Computed values

Task: estimate the r2SCAN result for Ga<sub>5</sub>N<sub>6</sub>Sc [R3, rhombohedral].
Answer: static ε<sub>r</sub> 10.7

Q: What does PBE give for brownmillerite In<sub>2</sub>O<sub>5</sub>Sr<sub>2</sub> (-1% uniaxial strain along [001])?
A: The longest O bond length in the first coordination shell is 2.150 angstrom and the mean strain normal to the load axis is 0.280 %.

Q: What does PET-OMAD-S (machine-learned potential) give for a 2D form of HfSe<sub>6</sub>TiZr (-1.2% biaxial strain in its plane)?
A: The strain energy per atom is 2.388 meV per atom and the mean normal membrane stress (tension positive) is -0.853 N/m.

Q: What does SevenNet-0+D3(BJ) (machine-learned potential) give for BaAl2ZrO6 [R32]?
A: The heat of formation is -2.99 eV atom⁻¹.

Q: What does r2SCAN+D3(BJ) give for MoS<sub>3</sub>SeW [P3m1, trigonal] (-1.2% biaxial strain in the (0001) plane)?
A: The m<sub>h</sub>* (harmonic average over directions) is 0.801 m_0, the strain energy per atom is 5.081 meV per atom and the mean in-plane stress (negative in compression) is -3.582 GPa.

Task: estimate the PBE result for AsGaInSb [R3m, rhombohedral].
Answer: V/N 30.1 Å³/atom

Q: What does rev-vdW-DF2 give for MnBr2 [P-3m1] (remark: not the ground state)?
A: The calculated E<sub>g</sub> is 1.26 eV.
In the lab, MnBr2 (P-3m1) shows a band gap of 5.1 eV (film, 2 layers, 1.7 K, scanning tunnelling spectroscopy).

Q: What does PBE give for a 2D form of S<sub>2</sub>SeTeZr<sub>2</sub>?
A: The length of lattice vector a is 3.773 angstrom, the unit-cell parameter b is 6.545 angstrom, the mean nearest-neighbor separation is 2.642 angstrom and the height difference Δz between the highest and lowest atoms is 3.294 angstrom.